## Ge2BiSbSe5 in Cm, monoclinic, +1% uniaxial deformation along [100]
GW (G₀W₀@HSE06) results
calculated bandgap: 0.4 eV

## La3YO in Pm-3m, cubic, under 1.5 GPa pressure
LDA results
remark: without LO-TO splitting
top zone-centre optical mode: 327 cm-1

## RbMgP3O6 in R3, rhombohedral
PBEsol results
elastic modulus C13: 21.33 GPa
elastic modulus C33: 112.0 GPa
elastic modulus C44: 25.29 GPa
Poisson's ratio (Hill): 0.220
polycrystalline longitudinal sound velocity: 4.678 km/s
vt (polycrystal): 2.802 km/s

## hcp Ru in P63/mmc, -1.5% uniaxial strain along [0001]
PBEsol results
cell volume per atom: 13 Å³ per atom
lab value: unstrained Ru (P63/mmc): volume 13.57 Å³/atom (diffraction)

## V3Nb5 in P4/mmm, tetragonal
r²SCAN results
calculated density: 7.872 g/cm³
average distance from each atom to its closest neighbor: 2.729 Å
unit cell dimension a: 3.183 Å
c-axis length: 12.85 Å
mean Nb-site bond distance (CN = 8): 2.785 Å

## AgAuSn4 in P4/mmm
r²SCAN results
calculated density: 8.474 g/cm³
average distance from each atom to its closest neighbor: 2.910 Å
unit cell dimension a: 4.750 Å
c-axis length: 6.773 Å
mean Ag-site bond distance (CN = 8): 2.927 Å

## HfTiNbC3 in I4mm, tetragonal
MS-PBEl results
E_f: -0.8 eV per atom

## Li3Au3HF5 in Cm, monoclinic
HSE06 results
average H nearest-neighbor distance: 1.546 Å
average F nearest-neighbor distance: 1.924 Å

## ordered Ba0.25Sr0.75ClF in I4mm, tetragonal
r²SCAN results
calculated density: 3.744 g/cm³
average distance from each atom to its closest neighbor: 2.729 Å
unit cell dimension a: 6.546 Å
c-axis length: 12.79 Å
mean F-site bond distance (CN = 10): 3.010 Å

## Ti2IrCo5 in Amm2
PBEsol results
DOS within ~0.2 eV of EF: 1.357 states/eV per atom
modulus of rigidity (Hill average): 103.5 GPa
modulus of elasticity (Hill average): 272.8 GPa
Poisson's ratio (Hill): 0.318
polycrystalline longitudinal sound velocity: 6.103 km/s
vt (polycrystal): 3.155 km/s

## NaBaAgHfSe4 in I-4, tetragonal
HISS results
remark: doubtful
conduction-band effective mass: 0.60 mₑ

## Zr4S2Se5Te in P3m1
HSE06 results
DOS within ~0.4 eV of EF: 0.150 states/eV per atom